Simulation summary

| crystal | space group | functional | remark | compression modulus [GPa] | experiment |
|---|---|---|---|---|---|
| Pt | Fm-3m | PET-OMat-S (machine-learned potential) | - | 250 | bulk modulus 282.7 GPa (fcc, 300 K) |
| wurtzite InSb | P63mc | PBE | - | 37 | InSb (zincblende, F-43m): bulk modulus 47 GPa |
| InTe | Fm-3m | r2SCAN+D3(BJ) | - | 49 | bulk modulus 69.7 GPa (6-coordinate) |
| Ge2ZrSnO6 | R3m, rhombohedral | MACE-MPA-0+D3(BJ) (machine-learned potential) | - | 108 | - |
| InSe | P63/mmc | PBE+D3(BJ) | - | 54 | InSe (R3m): bulk modulus 34.6 GPa (the Reuss average, a lower bound, from the elastic constants) |
| SnNbBa2O6 | I4/m, tetragonal | MACE-MPA-0 (machine-learned potential) | - | 85 | - |
| Al2In3NP4 | R3m, rhombohedral | GFN1-xTB (tight binding) | - | 67 | - |
| Ba2TiMnO6 | P4/mmm | PET-OMat-S (machine-learned potential) | not the ground state | 136 | - |
| ZnInCdPd | P4mm, tetragonal | MACE-MPA-0 (machine-learned potential) | - | 71 | - |
| MgMoO4 | Cmcm | SevenNet-0 (machine-learned potential) | - | 52 | - |
| PdPtSi2 | P21/m | PET-OMat-S (machine-learned potential) | - | 157 | - |
| TiN | - | PBEsol | - | 301 | bulk modulus 318 GPa (rock-salt) |
| Al10CuPt4 | I4/mmm, tetragonal | SevenNet-l3i5 (machine-learned potential) | - | 115 | - |
| Ge3Sn | P-4m2 | PET-OMAD-S (machine-learned potential) | - | 55 | - |
| TaRhCo2 | P4/mmm | PBEsol | - | 279 | - |
| PdCoRu2Si8 | P4mm, tetragonal | MACE-MPA-0 (machine-learned potential) | - | 165 | - |
| TaZr2HfN4 | P3m1, trigonal | PET-OMAD-S (machine-learned potential) | - | 252 | - |
| In4BP4As | Imm2, orthorhombic | MACE-MPA-0 (machine-learned potential) | - | 73 | - |
| HfGe2NbO8 | C222, orthorhombic | MACE-MPA-0 (machine-learned potential) | - | 135 | - |
| Pb2WMoO8 | I-4 | PET-OMat-S (machine-learned potential) | - | 66 | - |
| Sn3Ge3N8 | R-3m | PET-OMAD-S (machine-learned potential) | - | 198 | - |
| Mg5STe4 | R3m | PET-MAD-S 1.6 (machine-learned potential) | - | 38 | - |
| RhSb3 | Im-3 | SevenNet-0 (machine-learned potential) | - | 88 | bulk modulus 95 GPa (skutterudite, powder, 298 K, Birch fit below 10 GPa, B0' fixed at 6, high-pressure XRD) |
| B2NP | R3m, rhombohedral | PBE | - | 213 | - |